DFT results

We ran PET-OMAD-S (machine-learned potential) on CsGeI2Br (Pmmm, No. 47) and found that its volume is 37.3 Å3/atom. When TiZr2HfN4 (P4mm, No. 99) is calculated with MACE-MPA-0 (machine-learned potential), the volume is 11.5 Å3/atom. When WSeTe (P-6m2, No. 187) is calculated with PET-MAD-S 1.6+D3(BJ) (machine-learned potential), the Hill-averaged shear modulus GH is 25.16 GPa, the Hill-averaged Young's modulus is 62.01 GPa, the elastic stiffness constant C11 is 143.0 GPa, the elastic stiffness constant C12 is 30.61 GPa, the elastic stiffness constant C13 is 10.12 GPa and the elastic stiffness constant C33 is 37.04 GPa. We ran WC on Rb2Cu2SeTe (P4mm) and found that its calculated energy band gap is 0.32 eV. We ran PET-OMat-S (machine-learned potential) on Co6NbGe4Si2 (P-6m2, No. 187) and found that its compression modulus is 181 GPa. We ran WC on InSe (Pnnm, No. 58) (initial space group P21/c) and found that its calculated minimum direct band gap is 0.971 eV. Experiment gives InSe (rhombohedral, R3m) a smallest direct gap of 1.35 eV. We ran PBE+D3(BJ) on hexagonal LiO (P63/mmc) (+0.8% uniaxial strain along [11-20]) and found that its calculated minimum direct band gap is 2.064 eV. As measured, unstrained LiO (P63/mmc) has an optical gap of 3.0 eV (powder, 295 K, UV/Vis diffuse reflectance). We ran DFT-PBE on Zn2CdMgO4 (Amm2, No. 38) (+2% strain applied along the [100] axis) and found that its total energy per atom referenced to zero strain is 1.741 meV per atom and its uniaxial tensile stress (negative in compression) is 2.018 GPa. We ran WC on Rh2ThSi2 (I4/mmm, No. 139) ((100) in-plane biaxial strain of +2.4%) and found that its density of electronic states g(E) within roughly 0.2 eV on either side of the Fermi level is 0.549 states/eV per atom. When HfSi5N8 (F-43m) is calculated with GFN1-xTB (tight binding), the lowest ω_opt(Γ) (< 0 if imaginary) is 148.0 cm⁻¹. When Zn6PAs3 (R-3m, No. 166) is calculated with DFT (LDA), the E_f is 0.06 eV per atom. We ran DFT-PBEsol on AgNa2F4 (Cmmm, No. 65) and found that its E_f is -2.05 eV per atom. We ran DFT-PBEsol on ReLa3O8 (Cmcm, No. 63) (shear strain of +2.25% between the [010] and [100] directions) and found that its total energy per atom referenced to zero strain is 1.581 meV per atom and its shear stress σs is 1.660 GPa. When Cd2Y (P6/mmm, No. 191) ((11-20) in-plane biaxial strain of +1.5%) is calculated with DFT-PBE, the density of electronic states g(E) within roughly 0.2 eV on either side of the Fermi level is 0.742 states/eV per atom, the Fermi velocity averaged over the Fermi surface is 5.198 10⁵ m/s, the total energy per atom referenced to zero strain is 3.422 meV per atom and the mean biaxial stress (tension positive) is 1.599 GPa. When ZrN (P6_3/mmc, No. 194) is calculated with AM05, the density of electronic states g(E) within roughly 0.2 eV on either side of the Fermi level is 0.372 states/eV per atom. When Ba2CaSn3O9 (P4/mmm) is calculated with MACE-MPA-0 (machine-learned potential), the compression modulus is 139 GPa.